First-principles data

When Ca_{Nb} in rhombohedral perovskite KNbO₃ (1 out of 7) is calculated with r²SCAN, the net spin moment of the cell is 3 μB and the largest spin moment on one atom is 0.672 μB. We ran GGA-PBEsol on U₄Sb₄Bi₃As (space group No. 121) and found that its calculated band gap is 0.00 eV. When Ti substituting for Sc (site 2 of 3) in Sc3InAl2N6 (space group Pm) (1 in 6) is calculated with r²SCAN+D3(BJ)-ATM, the substitution energy is 1.25 eV. When AgIn (space group P6/mmm) is calculated with HSE06, the density of states within about 0.4 eV of the Fermi level is 0.317 states/eV per atom. We ran GGA-PBEsol on L21 CeCu₂In and found that its lattice constant a is 6.635 Å, its density is 8.686 g/cm³, its mean distance to the nearest neighbour is 2.873 Å and its shortest distance between two atoms is 2.873 Å. As measured, it has a = 6.791 Å (diffraction). When Cd_{Tl} (4-fold site) in tetragonal TlS (space group No. 140) (1 out of 16) is calculated with PET-OMat-S (machine-learned potential), the substitution energy is -0.30 eV. We ran r²SCAN on Si substituting for Al in Nb2CuAl3 (space group R-3m) (1 in 12) and found that its lattice constant a is 5.113 Å, its lattice constant c is 11.86 Å, its mean distance from the doped site to its 6 nearest neighbours is 2.511 Å and its change in volume per atom is -1.010 %. When V_{O}⁰ (site 5 of 5) in Sr₄Ti₄O₁₁ (space group No. 25) (38-atom supercell, elemental reference states) is calculated with MACE-MPA-0 (machine-learned potential) (remark: doubtful), the defect formation energy is 5.90 eV.